[DFT (r2SCAN)] Zr2WRe3 (R-3), (01-12) surface: electron work function = 4.23 eV
[r2SCAN+rVV10] Cu2NS4 (#10): magnetic moment per atom = 0.00 Bohr magnetons per atom
[DFT (r2SCAN)] YBa2O3F (#129): density = 5.49 g/cm³, decomposition energy ΔE_d (compound minus competing phases) = 7 meV atom⁻¹, energy of cohesion = 5.98 eV per atom
[r2SCAN+rVV10] Al8Ga8GeSi3Sb8Te4 (#16): atomic volume = 27.4 Å^3/atom
[r2SCAN+rVV10] SnLa2S5 (#55), (100) facet: ionization potential (IP) = 5.92 eV
[r2SCAN+U] GaFeCa2O6 (#14): E_f = -2.30 eV per atom
[hybrid DFT (HSE06)] Ta2Al3InGd4O16 (#4): calculated direct gap E_g^dir = 2.45 eV
[DFT (r2SCAN)] V2Ba4O8Te (#166): atomic volume = 20.8 Å^3/atom
[DFT (r2SCAN)] AgYO2 (#166), neutral O-site vacancy, O-rich: energy of formation = 4.66 eV
[r2SCAN+rVV10] Hg2Zn2Se3S (C2), (100) surface: surface energy = 0.48 J m⁻²
[r2SCAN+rVV10] GeSbTe2I (#166): E_f = -0.16 eV per atom
[DFT (r2SCAN)] GaCsTe2 (#140): E_f = -0.86 eV per atom
[DFT (r2SCAN)] Ni6TiSi (#225): mean energy for a set of vacant lattice sites = 1.61 eV
[DFT (r2SCAN)] SnLa3N (#63) (remark: the magnetic order is undecided): magnetic moment per atom = 0.18 Bohr magnetons per atom
[DFT (r2SCAN)] Al24Pt9Y4 (#38): magnetic moment per atom = 0.00 Bohr magnetons per atom
[hybrid DFT (HSE06)] Sr2CoTaO6 (P-62c): calculated energy gap = 4.39 eV
[hybrid DFT (HSE06)] argyrodite Cu8SiS6: calculated direct gap E_g^dir = 1.89 eV, density = 5.10 g/cm³, decomposition energy ΔE_d (compound minus competing phases) = 5 meV atom⁻¹; vs experimental value: density 5.05 g/cm³ (orthorhombic, directly measured density); Cu8SiS6 (phase matching PDF 00-039-1198, Pmn21): band gap 1.84 eV (film, photoluminescence)
[DFT (r2SCAN)] Li2Ca2MgSiN4 (C2/m): E_f = -1.06 eV per atom
[DFT (r2SCAN)] N3H12RbSn4Cl12 (#1), (010) facet: surface energy = 0.10 J m⁻²
[r2SCAN+rVV10] In3Li3SiTe4Se4 (#81): E_f = -0.77 eV per atom
[r2SCAN+rVV10] Ni2V2O7 (C2/m): K_0 = 140 GPa
[r2SCAN0] Ca7LiTe8F48 (#160): atomic volume = 18.3 Å^3/atom
[DFT (r2SCAN)] YLu3N4 (#194): magnetic moment per atom = 0.00 Bohr magnetons per atom
[r2SCAN+rVV10] BiNd6LaO12 (#148) (remark: 4f levels left out): calculated energy gap = 3.27 eV